Calculated properties

monoclinic NaGeTaO<sub>5</sub> (C2/c) / SCAN / mean atomic volume 13 Å3/atom [experiment: volume = 12.75 Å³/atom (diffraction)]
rhombohedral BaAg<sub>3</sub>ZnTa<sub>3</sub>O<sub>12</sub> (R-3), (11-20) slab / DFT-r2SCAN / surface formation energy 0.9 J/m2
tetragonal LaAsO<sub>4</sub> (I4<sub>1</sub>/amd) / DFT-HSE06 / high-frequency relative permittivity 3.20 / lowest zone-center optical phonon frequency 100 cm⁻¹ / maximum zone-center phonon frequency with LO-TO splitting 924 cm⁻¹
ZrS (P4/nmm), (001) surface / DFT-r2SCAN / work function Φ 3.4 eV
monoclinic PtSnGe (P2<sub>1</sub>) / DFT-r2SCAN / E<sub>f</sub> -0.4 eV/atom
orthorhombic Ba<sub>2</sub>TaNbC<sub>2</sub>N<sub>2</sub> (Pmma) / DFT-r2SCAN / incompressibility 116 GPa
Mg8Zn3GaSe12 (Cm) / HSEsol / bandgap calculated with spin–orbit coupling (SOC) 1.04 eV / E<sub>hull</sub> (compound itself excluded from the hull) 72 meV/atom
orthorhombic Ni<sub>4</sub>GaP (Pmc2<sub>1</sub>) / DFT-r2SCAN / incompressibility 184 GPa
magnesite (MgCO<sub>3</sub>) / r²SCAN+rVV10 / shear modulus G 74 GPa / elastic modulus (E) 185 GPa [experiment: shear modulus = 68 GPa (Voigt-Reuss-Hill average of ultrasonic constants), Young's modulus = 169.7 GPa (magnesite)]
monoclinic Mg<sub>3</sub>ZnO<sub>4</sub> (Cm) / DFT-r2SCAN / mean atomic volume 9 Å3/atom
monoclinic Cs<sub>2</sub>(SH)(SeH) (Pm) / r²SCAN+rVV10 / mean atomic volume 31 Å3/atom
Ra2CdO3 (Cmc21) / DFT-HSE06 / computed minimum direct band gap 2.20 eV / bandgap calculated with spin–orbit coupling (SOC) 2.15 eV
hexagonal AgBiS<sub>2</sub> (P6<sub>3</sub>mc) / DFT-r2SCAN / mean atomic volume 25 Å3/atom [experiment: AgBiS2 (P-3m1): volume = 22.79 Å³/atom (diffraction)]
orthorhombic K<sub>2</sub>CuCl<sub>3</sub> (Pnma) / r²SCAN+rVV10 / net magnetization 0.0 μ_B/atom
trigonal Ba<sub>4</sub>Ca<sub>8</sub>H<sub>21</sub>F<sub>3</sub> (P321) / DFT-r2SCAN / shear modulus G 26 GPa / elastic modulus (E) 65 GPa
tetragonal Mo<sub>4</sub>TcAs<sub>4</sub> (I4/m) / r²SCAN+rVV10 / incompressibility 164 GPa